Computed values

According to HISS, substitutional Cs on the Ba site (next to 12 Ag and 6 Au) in orthorhombic Ba2Au5Ag5 in Pmmm (25% Cs substitution) has a density of states within about 0.4 eV of the Fermi level of 0.313 states/eV per atom. According to LDA, F substituting for N in delta′-NbN in P63/mmc (1 in 18) has a density of states within about 0.4 eV of the Fermi level of 0.260 states/eV per atom. At the PBEsol level, substitutional In on the Sn site (site 6 of 6) in triclinic Sn6CGe5 in P1 (sublattice concentration 1/12) shows a density of states within about 0.4 eV of the Fermi level of 0.187 states/eV per atom. According to PBEsol, a neutral Si vacancy in orthorhombic Zr3Co4Ge2Si2 in Immm (supercell of 33 atoms) has a density of states within about 0.4 eV of the Fermi level of 0.739 states/eV per atom. According to r2SCAN+rVV10+SOC, substitutional Pb on the Al site in trigonal ThNiAl in P31m (sublattice concentration 1/9) has a density of states within about 0.4 eV of the Fermi level of 0.535 states/eV per atom. At the LDA level, the (100) surface of Y3GeC in Cmcm (5.5 Å film) shows a density of states within about 0.4 eV of the Fermi level of 0.825 states/eV per atom. At the PBEsol level, Ac in Fm-3m shows a density of states within about 0.4 eV of the Fermi level of 1.584 states/eV per atom, a shear modulus (Hill average) of 16.29 GPa, a Young's modulus (Hill average) of 40.29 GPa, an elastic constant C11 of 39.65 GPa, an elastic constant C12 of 18.42 GPa and an elastic constant C44 of 21.71 GPa. According to HSE06, rhombohedral MnGa4 in R-3m has a density of states within about 0.4 eV of the Fermi level of 0.232 states/eV per atom and a largest spin moment on one atom of 2.976 μB. In the lab, MnGa4 (Im-3m) shows an ordered moment of 0.8 μB (for Mn, at 1.5 K, by neutron powder diffraction, on a polycrystal). At the r2SCAN level, substitutional Bi on the Si site in tetragonal Co2HfSi2 in I4/mmm (10% Bi substitution) shows a density of states within about 0.4 eV of the Fermi level of 0.545 states/eV per atom. At the PBEsol level, a neutral S antisite on the Sn site in hexagonal Nb3SnS6 in P6_322 (supercell of 40 atoms) shows a density of states within about 0.4 eV of the Fermi level of 0.411 states/eV per atom. At the r2SCAN level, substitutional Zn on the Al site in hexagonal LaYPd4Al2 in P-6m2 (sublattice concentration 1/8) shows a density of states within about 0.4 eV of the Fermi level of 0.518 states/eV per atom. At the r2SCAN+D3(BJ)-ATM level, a neutral Sc vacancy (10-fold site) in tetragonal Sc4CSb2 in I4/mmm (supercell of 35 atoms) shows a density of states within about 0.4 eV of the Fermi level of 0.642 states/eV per atom. At the LDA level, cubic ZrZn3 in Pm-3m shows a density of states within about 0.4 eV of the Fermi level of 0.661 states/eV per atom. At the MVS level, rhombohedral Hf2V3Rh in R-3m (remark: doubtful: the average over energy may be far from the value at the Fermi level itself, and can even change the other way) shows a density of states within about 0.4 eV of the Fermi level of 0.735 states/eV per atom. At the HSE06 level, substitutional Sb on the Si site in orthorhombic TiRuSi in Pnma (25% Sb substitution) shows a density of states within about 0.4 eV of the Fermi level of 0.359 states/eV per atom. At the HSE12s level, the neutral Sr self-interstitial in tetragonal Ba2Sr2Cu in P4/mmm (supercell of 30 atoms) (remark: doubtful: the cell, or its vacuum, may be too small for this result) shows a density of states within about 0.4 eV of the Fermi level of 1.124 states/eV per atom. At the SCAN+rVV10 level, substitutional Pt on the Ir site in cubic CrFe4Ir in F-43m (sublattice concentration 1/4) shows a density of states within about 0.4 eV of the Fermi level of 0.854 states/eV per atom, a spin polarisation near the Fermi level of 18.63 %, a net spin moment of the cell of 60.99 μB and a largest spin moment on one atom of 3.248 μB. According to mBEEF, the neutral Ga self-interstitial in trigonal Co2GaGe2 in P-3m1 (supercell of 30 atoms) has a density of states within about 0.4 eV of the Fermi level of 0.359 states/eV per atom. At the r2SCAN level, tetragonal Y2Ni3AlSi4 in P-4m2 shows a density of states within about 0.4 eV of the Fermi level of 0.297 states/eV per atom. At the HSE06 level, a neutral S antisite on the Au site in hexagonal V4AuC2S in P-6m2 (supercell of 32 atoms) shows a density of states within about 0.4 eV of the Fermi level of 0.454 states/eV per atom. At the HSE03 level, tetragonal Ba2Ag3ZnAl4 in P-4m2 shows a density of states within about 0.4 eV of the Fermi level of 0.557 states/eV per atom. At the HSE12s level, substitutional Ca on the Ba site (20-fold site) in monoclinic BaPt3 in C2/m (sublattice concentration 1/9) shows a density of states within about 0.4 eV of the Fermi level of 0.445 states/eV per atom. At the r2SCAN level, monoclinic WV2O5N in Pc (two widely spaced dopants) shows a density of states within about 0.4 eV of the Fermi level of 0.332 states/eV per atom, a spin polarisation near the Fermi level of 99.90 %, a net spin moment of the cell of 6 μB, a largest spin moment on one atom of 1.244 μB and an interaction energy of the pair (negative for attraction) of 0.036 eV. At the SG4 level, cubic Ni3Sb in Pm-3m shows a density of states within about 0.4 eV of the Fermi level of 0.773 states/eV per atom. At the r2SCAN level, Cd substituting for Zn in La6CoZn2 in P-62m (1 in 6) shows a density of states within about 0.4 eV of the Fermi level of 1.126 states/eV per atom. According to HSE06, substitutional Ag on the Pb site in rhombohedral PbRu2ZrO6 in R3 (sublattice concentration 1/4) has a density of states within about 0.4 eV of the Fermi level of 0.087 states/eV per atom, a spin polarisation near the Fermi level of -83.90 %, a net spin moment of the cell of 9 μB and a largest spin moment on one atom of 1.151 μB. At the r2SCAN+SOC level, substitutional Mg on the Ag site in rhombohedral PtAgCu5Al in R3m (sublattice concentration 1/4) shows a density of states within about 0.4 eV of the Fermi level of 0.336 states/eV per atom. At the LDA level, substitutional Au on the Si site in orthorhombic NiSi in Pmmn (sublattice concentration 1/16) shows a density of states within about 0.4 eV of the Fermi level of 0.234 states/eV per atom. According to PBEsol, LaCoSnN in P4/nmm has a density of states within about 0.4 eV of the Fermi level of 0.754 states/eV per atom, a spin polarisation near the Fermi level of -26.45 % and a largest spin moment on one atom of 0.351 μB. According to HISS, a neutral Mo antisite on the Zr site in rhombohedral Ti2ZrMoC4 in R3m (supercell of 32 atoms) has a density of states within about 0.4 eV of the Fermi level of 0.200 states/eV per atom. At the PBEsol level, Ba substituting for Rb in Rb2RhF6 in P-3m1 (1 in 6) shows a density of states within about 0.4 eV of the Fermi level of 0.639 states/eV per atom, a spin polarisation near the Fermi level of -39.30 %, a net spin moment of the cell of 2 μB and a largest spin moment on one atom of 0.405 μB. At the LDA level, trigonal Co12Al11CdSi6 in P31m shows a density of states within about 0.4 eV of the Fermi level of 0.600 states/eV per atom.